At the PBE0 level, Ca2BiTaO6 in I4/m shows a calculated bandgap energy of 4.22 eV. At the DFT (PBEsol) level, andalusite (Al2SiO5) (+1.5% [001] uniaxial strain) shows a calculated bandgap energy of 4.80 eV. When unstrained Al2SiO5 (andalusite, Pnnm) is measured, the band gap is 9.2 eV (300 K, normal-incidence specular reflectance). According to GW (G0W0 from PBE), tetragonal lead titanate in P4mm has a calculated bandgap energy of 3.21 eV. At the PBE0@PBE level, beta-magnesium pyrophosphate shows a calculated bandgap energy of 8.25 eV. At the HSE06 hybrid DFT level, gamma-gallium selenide in R3m shows a calculated bandgap energy of 1.54 eV. As measured, it has a band gap of 2.1 eV (Photoluminescence). At the GW (G0W0 from PBE) level, aluminum arsenide in P6_3mc (using the AlP cell parameters) shows a calculated bandgap energy of 2.33 eV. In experiments on unstrained AlAs (phase not stated), the band gap is 2.23 eV (4 K, indirect). According to r2SCAN+rVV10, Tl2Ga2SbBi3 in Pm (-3.6% biaxial strain in the (001) plane) has a calculated bandgap energy of 0.00 eV. At the TPSS level, Co2NiSi3 in P-3m1 shows a calculated bandgap energy of 0.00 eV. According to PBE0, ordered In0.5Al0.5N in P3m1 has a calculated bandgap energy of 2.79 eV. Experiment gives In0.5Al0.5N (alloy, wurtzite, P63mc) an optical gap of 2.56 eV (film, sputtered on sapphire, degenerate n-type 10^20-10^21 cm-3, Burstein-Moss shifted). According to LDA (VWN), MgZn2S3 in P3m1 has a calculated bandgap energy of 2.15 eV. According to rSCAN, AuAg3In4 in P3m1 has a calculated bandgap energy of 0.00 eV. According to r2SCAN meta-GGA, tin dioxide in P6_422 has a calculated bandgap energy of 2.59 eV. In the lab, SnO2 (P42/mnm) shows a band gap of 3.54 eV. According to DFT (PBE), TlAl2CAs in P4mm ((001) biaxial strain, ε = +3%) has a calculated bandgap energy of 0.16 eV. At the B3LYP level, magnesium sulfide in P6_3mc shows a calculated bandgap energy of 5.01 eV. At the DFT (PBE) level, ordered Hf0.75Zr0.25O2 in P-4m2 (+1.5% [100] uniaxial strain) shows a calculated bandgap energy of 4.29 eV. At the DFT (PBE) level, PdAuBi8 in C222 (using the PdAuSn8 cell parameters) shows a calculated bandgap energy of 0.00 eV. At the SCAN level, lead(IV) sulfide in I4/mcm ((100) biaxial strain, ε = +1%) shows a calculated bandgap energy of 0.34 eV. At the DFT (PBEsol) level, W2MoO9 in Cmmm (+3% biaxial strain in the (001) plane) shows a calculated bandgap energy of 0.21 eV. According to PW91, GaAlB2N4 in P1 (ordered P1 structure with 54% unlike-atom pairs) has a calculated bandgap energy of 3.51 eV. According to HSE06 hybrid DFT, barium titanate in Amm2 (at a pressure of 5 GPa) has a calculated bandgap energy of 3.38 eV. As measured, BaTiO3 (tetragonal, P4mm) at ambient pressure has a band gap of 3.26 eV (298 K). At the HSE06 hybrid DFT level, Sc2AlN3 in P-3m1 (+3% uniaxial strain along [1-100], other dimensions held) shows a calculated bandgap energy of 1.42 eV. According to DFT (PBEsol), La7Ni3 in P63mc has a calculated bandgap energy of 0.00 eV. As measured, it has a band gap of 0 eV (hexagonal, a metal, no gap). According to revPBE, L12 FePd3 has a calculated bandgap energy of 0.00 eV. Experiment gives it a band gap of 0 eV (a metal, no gap). According to HSE06@PBE, MgCd2ZnO4 in Pm (under biaxial strain of +1.6% in the (100) plane, other dimensions fixed) has a calculated bandgap energy of 1.96 eV.